crystal	space group	system	method	remark	result	observed
Hg3ZrSe2Br6	P21/c	-	DFT (r2SCAN)	-	volume per atom 31 A^3/atom	volume = 29.88 Å³/atom (diffraction)
Ni6Sn7Bi	Pm	Pb substituting for Sn (site 5 of 7), 1 in 14	TM	doubtful: it includes the strain energy of another functional's geometry	energy of substitution 0.9 eV	-
SnGeSeTe	R3m	(11$\bar{2}$0) face, thickness t = 10.5 Å	MACE-MPA-0 (machine-learned potential)	-	E$_{surf}$ 0.3 J/m2	-
FeTaO4	C2/m	-	WC	-	net magnetization 0.8 μ_B/atom	-
SrBa$_2$SeO$_6$	Fm$\bar{3}$m	(110) face, thickness t = 8.8 Å	BLYP	-	valence band maximum below the vacuum level 4.0 eV	-
HfGeO4	I41/a	-	hybrid DFT (HSE06)	-	calculated band-gap energy 6.2 eV	-
β-HgS	F-43m	Mn substituting for Hg, 1 in 16	BEEF-vdW	-	total magnetization of the cell 4.927 μB; largest atomic spin magnetic moment 4.216 μB	-
SnTiZrS$_6$	P3m1	Ta$_{Ti}$ center, site fraction 1/4	r²SCAN+D3(BJ)	-	energy of substitution 0.8 eV	-
Ir$_6$VSc	P4/mmm	-	DFT (PBEsol)	-	density of states N(E) averaged over approximately E$_F$ ± 0.4 eV 0.771 states/eV per atom; enthalpy of mixing ΔH$_{mix}$ from the Pm$\bar{3}$m end members VIr$_3$ and ScIr$_3$ -17.44 meV/atom	-
Au$_4$Ti$_3$	I4/mmm	-	DFT (PBEsol)	-	net magnetization 0.0 μ_B/atom	-
Ti$_2$HfScSb$_2$	I4mm	(100) face, thickness t = 9.9 Å	r²SCAN+SOC	-	work function 3.8 eV	-
Cs2LuAgF6	Fm-3m	(110) surface, 9.7 Å film	hybrid DFT (HSE06)	-	calculated direct band gap 4.393 eV	-
Zn$_2$Ag$_2$Sr	P4/nmm	(100) face, thickness t = 8.9 Å	hybrid DFT (HSE06)	-	calculated band-gap energy 0.0 eV	-
Nb4GeC2Sb	P-6m2	-	r²SCAN+SOC	doubtful: it includes the strain energy of another functional's geometry	ΔE$_f$ -0.6 eV/atom	-
Al$_2$PtNiO$_8$	Pmmm	-	BEEF-vdW	-	ΔE$_f$ -1.4 eV/atom	-
MoTi$_2$Ge$_2$Si$_4$	C222	-	r²SCAN+SOC	-	volume per atom 14 A^3/atom	-